Simulation summary

We ran r²SCAN+D3(BJ) on BiAs7S12 [Pm] and found that its volume is 22.4 Å³ per atom.
When LaAu2CdGa2 [P-3m1] is calculated with PBEsol, the D_calc is 10.59 g/cm^3, the average nearest-neighbor distance is 2.755 Å, the unit cell dimension a is 4.472 Å, the c lattice constant is 7.105 Å and the average distance from the Cd site to its 12 nearest neighbors is 2.993 Å.
When CsCrS2 [Immm] (spins alternating (100) planes) is calculated with r2SCAN, the highest spin moment of any atom is 2.406 μB and the energy relative to the FM-initialized state is -47.28 meV per Cr atom.
When LuAuSnS3 [Cmcm] is calculated with HSE06, the theoretical VBM–CBM gap is 1.29 eV.
We ran SG4 on La2AgSi [Fm-3m] and found that its minimum optical phonon frequency ω_min at the Γ point (imaginary modes negative) is 76.03 cm⁻¹.
When Ga6NP4As [P3m1] is calculated with GFN1-xTB (tight binding), the G_H is 34.62 GPa, the aggregate Young's modulus Y (VRH) is 88.96 GPa, the second-order elastic constant C11 is 119.5 GPa, the second-order elastic constant C12 is 51.85 GPa, the second-order elastic constant C13 is 34.81 GPa and the second-order elastic constant C33 is 138.2 GPa.
We ran HSE06 on Cd5Pb2Se7 [R3m] and found that its theoretical minimum direct band gap is 1.669 eV.
We ran HSE12 on Cs2HAuBr6 [I4/mmm] (on the lattice of Cs2HAuI6) and found that its theoretical VBM–CBM gap is 2.54 eV.
When alpha-SnO (-2.4% uniaxial strain along [110]) is calculated with HSE06+D3(BJ), the volume is 16.3 Å³ per atom. Experiment gives unstrained SnO (P4/nmm) a volume of 17.48 Å³/atom (diffraction).
When Ir2Sn2SeS [Pc] (-1.2% biaxial strain in the (010) plane) is calculated with HSE06, the conduction-band effective mass is 2.43 m₀.
When 8H-SiC (+5.4% shear strain between [11-20] and [1-100]) is calculated with LDA, the median energy of optical excitations is 7.246 eV.
When Ag2TlNbO4 [I-42m] is calculated with SevenNet-l3i5 (machine-learned potential), the formation energy is -1.24 eV per atom.